We ran LDA on layered Li2MnO3 in C2/m (+1.5% biaxial strain in the (001) plane) and found that its atomic volume is 8 Å³ per atom. Measurements on unstrained Li2MnO3 (C2/m) find a volume of 8.24 Å³/atom (diffraction).

When Nb2CrCo3 in P63/mmc is calculated with PET-OMat-S (machine-learned potential), the atomic volume is 13 Å³ per atom.

We ran PBE on KNaSbNbO6 in F-43m (-1.5% biaxial strain in the (110) plane) and found that its calculated smallest valence-to-conduction band gap at the same k-point is 2.472 eV.

We ran optB88-vdW on monoclinic strontium dicarbide (uniaxial strain ε = -3% along [001]) and found that its electron band mass is 0.49 m0.

When Sn3SiC4 in P-43m (+1.6% biaxial strain in the (001) plane) is calculated with PBE+D3, the directional harmonic mean hole mass ⟨1/mh*⟩⁻¹ is 0.515 m0, the strain energy is 5.825 meV per atom and the direction-averaged in-plane stress σip (positive for tension) is 3.866 GPa.

When ordered Cs0.75Rb0.25 in Fm-3m (-1% (111) biaxial strain) is calculated with PW91, the atomic volume is 80 Å³ per atom.

We ran optB86b-vdW on TiTaNbC3 in P3m1 and found that its electronic density of states near the Fermi level (within about 0.2 eV) is 0.317 states/eV per atom.

When CsInMo2O8 in P-3m1 is calculated with r²SCAN, the calculated band-gap energy is 4.6 eV.